DFT results

When rock-salt RbF in Fm-3m is calculated with r²SCAN, the volume is 22.4 Å³/atom. Measurements on it find a volume of 22.43 Å³/atom (diffraction).

We ran GGA-PBEsol on NaZn2Al2 in I4/mmm, no. 139 and found that its density of states within about 0.2 eV of the Fermi level is 0.371 states/eV per atom.

When In2GaAl2As5 in R3m, no. 160 (under biaxial strain of -3% in the (11-20) plane) is calculated with GGA-PBEsol, the energy relative to the unstrained cell is 18.43 meV/atom and the mean in-plane stress, positive in tension is -3.956 GPa.

We ran LDA on In2Si3O9 in P63/mcm, no. 193 and found that its density is 4.487 g/cm³, its mean distance to the nearest neighbour is 1.702 Å, its lattice constant a is 6.230 Å, its lattice constant c is 10.08 Å and its mean distance from the In site to its 6 nearest neighbours is 2.200 Å.

When Bi2FeAlO6 in R-3, no. 148 (under biaxial strain of -1% in the (0001) plane) is calculated with LDA+U, the volume is 11.0 Å³/atom.

When FePt4Ni3 in P4mm, no. 99 is calculated with GGA-PBE, the theoretical band gap is 0.00 eV.

When Al in P6/mmm is calculated with SCAN, the density of states at the Fermi level is 0.435 states/eV per atom and the energy relative to the fcc structure is 95.79 meV/atom.

We ran GGA-PBEsol on CuPt-ordered InGaSb2 in R3m, no. 160 (-1% [11-20] uniaxial strain) and found that its lowest optical phonon at the zone centre (negative if imaginary) is 32.59 cm⁻¹.